According to LAK, Mg3S2Te [P-3m1, #164] (-3% strain along [11-20], no Poisson relaxation) has a computed E_gap of 0.39 eV.
According to PBEsol, Fe2CoMn3 [P2/m, #10] (at a pressure of 12 GPa) has a cell parameter a of 4.179 Å, a cell parameter along the b axis of 2.390 Å, a lattice constant c of 5.883 Å, a ρ_calc of 9.481 g cm⁻³, a mean NN distance of 2.384 Å and a shortest center-to-vertex distance in the Mn coordination polyhedron of 2.383 Å.
At the SOGGA11 level, V11Mo [Immm, #71] shows a mean atomic volume of 14.3 Å3/atom.
According to PBEsol, PuPd2Si2 [I4/mmm] (+2.4% biaxial strain in the (110) plane) has a total magnetic moment per atom of 0.00 μB per atom.
According to SevenNet-0 (machine-learned potential), MgCrO3 [Cmcm, #63] has a lowest zone-center optical phonon frequency (negative if imaginary) of 77.85 cm⁻¹.
At the PBEsol+SOC level, C14H20CuF12N2O2 [P2/c, #13] shows a total magnetic moment per atom of 0.02 μB per atom.
According to HSE06+D3, Li2TeCl6 [P-31m] (+4.5% uniaxial strain along [1-100]) has a cell parameter a of 6.615 Å, a lattice constant c of 6.012 Å, a ρ_calc of 2.657 g cm⁻³, a mean NN distance of 2.526 Å, a shortest center-to-vertex distance in the Li coordination polyhedron of 2.525 Å and a maximum distance from Li to its first-shell neighbors of 2.641 Å.
According to BLYP, MnCo2Ge [Fm-3m] (-0.8% biaxial strain in the (001) plane) has a total magnetic moment per atom of 1.26 μB per atom. In the lab, unstrained MnCo2Ge (Heusler, Fm-3m) shows a saturation moment per atom of 1.23 μB.
At the PBEsol level, BaNb5O8 [P4/m, #83] shows a B0 of 187 GPa.
According to SCAN+rVV10, HfZrFe4 [P-3m1] has an average DOS within approximately ±0.4 eV of the Fermi level of 0.591 states/eV per atom, a spin polarization near EF of -10.80 % and a largest local magnetic moment (spin contribution) of 2.497 μB.
According to PBEsol, WMoRu5Ir [C2] has a heat of formation of -0.15 eV/atom.
At the LDA level, Zr4CdC2As [P-6m2, #187] shows an average DOS within approximately ±0.2 eV of the Fermi level of 0.634 states/eV per atom.
According to SevenNet-0 (machine-learned potential), CdIn2HfO6 [P-6m2, #187] (remark: without LO-TO splitting) has a highest Γ-point phonon frequency of 705 cm⁻¹.
According to rev-vdW-DF2, MnTe2 [Cmce] (+0.8% biaxial strain in the (001) plane) has a total magnetic moment per atom of 0.93 μB per atom.
At the r2SCAN level, Co2CuSn4 [C2/m, #12] shows a mean atomic volume of 20.3 Å3/atom.
At the PBEsol level, B2 TiRu [Pm-3m] (-0.5% uniaxial strain along [111]) shows an average DOS within approximately ±0.2 eV of the Fermi level of 0.262 states/eV per atom, a mean Fermi speed of 6.913 10⁵ m/s, an energy difference ΔE with respect to the unstrained lattice of 0.307 meV per atom and a stress along the uniaxial loading direction (positive for tension) of -1.228 GPa.
At the MACE-MPA-0 (machine-learned potential) level, Rb3NiH6 [Fm-3m, #225] shows a lowest zone-center optical phonon frequency (negative if imaginary) of 58.65 cm⁻¹.
According to MACE-MPA-0 (machine-learned potential), Sc2InS [R-3m, #166] has a lowest zone-center optical phonon frequency (negative if imaginary) of 104.8 cm⁻¹.
At the HSE06 level, HgCd3Zn4Te8 [R3m, #160] ([0001], [1-100] shear strain component = +1.2%) shows a computed Eg^dir of 1.360 eV, an energy difference ΔE with respect to the unstrained lattice of 0.253 meV per atom and a shearing stress of 0.202 GPa.
According to PET-OMat-S (machine-learned potential), IrPtNi4Al6 [I4mm, #107] has a single-crystal elastic constant C44 of 110.6 GPa, a Poisson's ratio (Voigt–Reuss–Hill average) of 0.361, a longitudinal sound speed in the polycrystalline material of 5.356 km/s, an aggregate shear-wave velocity VS of 2.499 km/s and a θD from the mean sound velocity of 357.4 K.
At the PBEsol level, MnS [Fm-3m, #225] (remark: not the ground state) shows a mean atomic volume of 15.3 Å3/atom. Experiment gives it a volume of 17.82 Å³/atom (diffraction).
According to MS-PBEl, Ba2SrCaP2O [Cmme, #67] has a mean atomic volume of 27.8 Å3/atom.
At the HSE06 level, NaAuTe2 [C2/m, #12] shows an average DOS within approximately ±0.2 eV of the Fermi level of 0.140 states/eV per atom.
At the r2SCAN+rVV10 level, Zr2Mo2CrC5 [R3m, #160] shows a total magnetic moment per atom of 0.20 μB per atom.